Calculated properties

PBEsol gives Sc2InAl2N5 (R-3m) an εs of 33.0.

LDA predicts that PbGe2C (P3m1) has a near-Fermi-level density of states (DOS, window half-width ≈ 0.2 eV) of 0.460 states/eV per atom and a ⟨vF⟩ of 5.542 10⁵ m/s.

PBE gives Na2ZnS2 (P21/c) an a-axis lattice constant of 8.925 Å, a unit-cell parameter b of 7.085 Å, a cell length c of 6.911 Å, a theoretical density of 2.672 g/cc, an average distance from each atom to its closest neighbor of 2.518 Å and an angle between the a and c axes of the conventional cell of 93.48 deg.

revPBE predicts that ZrWN2 (R-3m) has a ΔEf of -0.83 eV/atom.

Experimentally, unstrained Gd2O3 (Ia-3) has a highest zone-centre phonon of 569 cm⁻¹ (powder, Raman). PBEsol gives A-Gd2O3 (-3% uniaxial strain along [1-100]) (remark: without LO-TO splitting) a highest Γ-point phonon frequency of 485 1/cm.

optB88-vdW predicts that CuAu-ordered InGaSb2 (P-4m2) has a cell volume per atom of 33.5 Å³ per atom.

r2SCAN predicts that Si2CGe (P-4m2) has a cell volume per atom of 15.2 Å³ per atom.

r2SCAN+rVV10 predicts that LaAlTa2S8 (Cm) has a ΔEf of -1.35 eV/atom.

PBEsol predicts that YScGaN3 (P3m1) (-1% uniaxial strain along [11-20]) has an a-axis lattice constant of 3.239 Å, a cell length c of 7.701 Å, a theoretical density of 5.877 g/cc, an average distance from each atom to its closest neighbor of 2.222 Å, a minimum first-shell distance around Ga of 2.165 Å and a longest Ga bond length in the first coordination shell of 2.278 Å.

PBEsol gives ordered In0.5Al0.5N (Pmn2_1) an electron effective mass of 0.18 mₑ.

CHGNet 0.3.0 (machine-learned potential) gives TiN (P6_3/mmc) (-1% uniaxial strain along [11-20]) a strain energy of 0.502 meV/atom and a uniaxial stress (tension positive) of -1.968 GPa.

revPBE+D3(BJ) gives ZnTe (-1.2% biaxial strain in the (001) plane) a strain energy of 1.790 meV/atom and a half-trace of the in-plane stress tensor (compression negative) of -0.770 GPa.